Computed values

Formula & Symmetry & Case & Method & Remark & Result & experiment \\
\hline
Cr2O3 & R-3c & +2% biaxial strain in the (10-10) plane, other dimensions held & r2SCAN+rVV10 & - & net magnetic moment μ 0.00 μ_B/atom & - \\
R8 silicon & R$\bar{3}$, No. 148 & external pressure of 5 GPa & DFT (PBE) & - & volume 17.3 Å3/atom & Si (Fd-3m) at ambient pressure: volume = 20.02 Å³/atom (diffraction) \\
zinc-blende CdTe & F-43m & +1% biaxial strain in the (111) plane & bond-order (force field) & without LO-TO splitting & highest phonon wavenumber at q = 0 (without LO–TO splitting) 182 cm-1 & unstrained CdTe (F-43m): highest zone-centre phonon = 141 cm⁻¹ (Raman scattering) \\
cubic Pb$_2$AlBiO$_6$ & Fm$\bar{3}$m, No. 225 & external pressure of 4 GPa & DFT (PBEsol) & - & electron band mass 0.23 mₑ & - \\
BiCoS3 & P4mm & - & rev-vdW-DF2 & - & near-Fermi-level density of states (DOS, window half-width ≈ 0.2 eV) 0.680 states/eV per atom & - \\
orthorhombic GaAl$_2$AsSb$_2$ & Imm2, No. 44 & - & r2SCAN meta-GGA & - & lattice parameter along the a axis 4.255 Å; cell length b 12.74 Å; unit-cell edge length c 5.997 Å; ρ 4.516 g/cc; mean distance to the closest neighbouring atom 2.536 Å & - \\
wurtzite SiGe & P6$_3$mc, No. 186 & - & DFT (PBEsol) & - & volume 21.4 Å3/atom & - \\
trigonal zinc sulfide & P3m1, No. 156 & uniaxial strain ε = +2.4% along [1$\bar{1}$00] & Stillinger-Weber (force field) & - & volume 19.9 Å3/atom & unstrained ZnS (P63mc): volume = 19.81 Å³/atom (diffraction) \\